Computed values

| Compound | Space group | System | experiment | Functional | Remark | Result |
|---|---|---|---|---|---|---|
| AgLi3Cl4 | R3m, no. 160 | - | - | PET-OMat-S (machine-learned potential) | without LO-TO splitting | highest-frequency Γ mode without LO–TO splitting 400 1/cm |
| Ti4C3N | Cmmm, no. 65 | - | - | MACE-MPA-0 (machine-learned potential) | - | formation enthalpy -1.1 eV per atom |
| AlRu4Ge3 | Im-3m, no. 229 | - | - | DFT (LDA) | - | formation enthalpy -0.4 eV per atom |
| ordered Cs0.25Rb0.5K0.25I | Cmmm, no. 65 | - | - | DFT (LDA) | - | conduction-band effective mass 0.29 m₀ |
| BaBi | P-6m2 | - | - | DFT-PBEsol | without LO-TO splitting | highest-frequency Γ mode without LO–TO splitting 100 1/cm |
| MgCaAsBr | P4/nmm, no. 129 | - | - | DFT-r2SCAN | - | average high-frequency dielectric constant 6.837; static refractive index n(0) averaged over directions 2.615; birefringence Δn (n_e − n_o) -0.299 |
| Al2GaB2P5 | Cm | +4.5% uniaxial strain along [010], other dimensions held | - | DFT-r2SCAN | - | lowest optical phonon frequency at Γ (imaginary shown as negative) 113.7 1/cm |
| HfFe5S6 | P-31m | - | - | AM05 | not the ground state; doubtful: it includes the strain energy of another functional's geometry | mixing energy relative to HfS and FeS in the P63/mmc structure 43.70 meV atom⁻¹ |
| Na2GeClBr3 | Immm, no. 71 | - | - | WC | - | calculated min. direct gap 1.118 eV |
| TeO3 (tellurium trioxide) | R-3c, no. 167 | biaxially strained by +2.4% in the (0001) plane | unstrained TeO3 (R-3c): volume = 11.27 Å³/atom (diffraction) | DFT-PBEsol | - | volume per atom 12 Å³ per atom |
| TaNbIn | I4mm | - | - | AM05 | - | density of electronic states g(E) within roughly 0.2 eV on either side of the Fermi level 0.748 states/eV per atom; average electron speed at the Fermi level 3.671 10⁵ m/s |
| C2Ge7Si3 | P3m1 | - | - | PET-OMat-S (machine-learned potential) | without LO-TO splitting | highest-frequency Γ mode without LO–TO splitting 616 1/cm |
| CuY3 | P4/mmm, no. 123 | - | - | DFT (LDA) | - | density of electronic states g(E) within roughly 0.2 eV on either side of the Fermi level 1.288 states/eV per atom; average electron speed at the Fermi level 2.782 10⁵ m/s |
| Sn2AuSb | R-3m, no. 166 | biaxially strained by +3% in the (0001) plane | - | DFT-HSE06 | without LO-TO splitting | highest-frequency Γ mode without LO–TO splitting 121 1/cm |
| NbAs (niobium arsenide) | R3m, no. 160 | - | NbAs (I41md): volume = 17.39 Å³/atom (diffraction) | DFT-HSE06 | - | volume per atom 17 Å³ per atom |
| TaRh3 | P63/mmc | - | - | LAK | - | density of electronic states g(E) within roughly 0.2 eV on either side of the Fermi level 0.712 states/eV per atom |
| MnAgO2 | C2/m, no. 12 | biaxially strained by -1% in the (100) plane | - | DFT-PBEsol | not the ground state | magnetization M 1.0 Bohr magnetons per atom |
| ordered Ga0.5Al1.5NBi | Cmm2, no. 35 | - | - | DFT-PBEsol | - | density of electronic states g(E) within roughly 0.2 eV on either side of the Fermi level 0.225 states/eV per atom |
| PtCs2Cl2Br2 | Pmm2, no. 25 | - | - | HISS | - | volume per atom 40 Å³ per atom |
| ZnVCaF6 | P312, no. 149 | - | - | AM05 | - | volume per atom 13 Å³ per atom |
| Mo5WC6 | P-6m2, no. 187 | - | - | DFT-HSE06 | - | formation enthalpy -0.2 eV per atom |
| SnMoW | I4/mmm, no. 139 | at a pressure of 3 GPa | - | DFT-HSE06 | - | volume per atom 18 Å³ per atom |
| Mo5V3 | P4/mmm, no. 123 | - | - | SevenNet-0 (machine-learned potential) | without LO-TO splitting | highest-frequency Γ mode without LO–TO splitting 223 1/cm |
| ordered Sc0.5In0.5Zr2N3 | C2/m, no. 12 | - | - | DFT-PBEsol | - | density of electronic states g(E) within roughly 0.4 eV on either side of the Fermi level 0.239 states/eV per atom; modulus of rigidity (Hill average) 140.9 GPa; isotropic Young's modulus in the Voigt–Reuss–Hill (VRH) scheme 353.0 GPa; highest Gamma-point phonon wavenumber of the calculated cell 568.3 1/cm; mixing energy relative to ScZr2N3 and InZr2N3 in the P-3m1 structure 24.10 meV atom⁻¹; Poisson's ratio ν_H in the Hill approximation 0.252 |